## cubic Mn(NO3)2 (manganese dinitrate) in Pa-3, no. 205
r²SCAN+U results
calculated band gap: 3.1 eV

## corundum-type Ta2Mg4O9
evGW0 results
calculated band gap: 7.3 eV

## orthorhombic Ag2PdSe in Cmcm, no. 63
DFT (r2SCAN) results
calculated band gap: 0.0 eV

## orthorhombic AgPS in Pnma, no. 62
an optimally tuned hybrid with spin-orbit coupling results
calculated band gap: 1.0 eV

## monoclinic germanium monoarsenide in C2/m, no. 12, start: r²SCAN
GW (G0W0@r²SCAN) results
calculated band gap: 1.1 eV
experimental value: band gap 0.8 eV (monoclinic layered, single crystal, 77 K, scanning tunnelling spectroscopy)

## tetragonal Cu2SrGeS4 in I-42m, no. 121
hybrid DFT (HSE06) results
calculated band gap: 2.1 eV
experimental value: Cu2SrGeS4 (trigonal): band gap 2.8 eV

## MgInAlO4 in Cmcm
hybrid DFT (HSE06) results
calculated band gap: 3.8 eV

## SrGa2O4 in Ama2
hybrid DFT (HSE06) results
calculated band gap: 4.5 eV
experimental value: SrGa2O4 (phase not stated): optical gap 4.7 eV (optical absorption)

## In3GaP4 in P-43m
DD-r²SCANH with spin-orbit coupling results
calculated band gap: 1.7 eV
experimental value: In0.75Ga0.25P (P63mc): band gap 1.6 eV (nanostructure, 10 K, photoluminescence assigned to band-to-band emission)

## monoclinic ordered Mg2Zr0.5Ti2.5O8 in Cm, no. 8
r²SCANh results
calculated band gap: 4.1 eV

## monoclinic ordered ZnSnSb0.5P1.5 in C2, no. 5
G0W0 with spin-orbit coupling results
calculated band gap: 1.0 eV

## orthorhombic Cu3SbSe4 in Pmn2_1, no. 31
DFT (r2SCAN) results
calculated band gap: 0.0 eV
experimental value: Cu3SbSe4 (I-42m): band gap 0.3 eV (polycrystal, Goldsmid-Sharp thermal gap from the measured Seebeck maximum)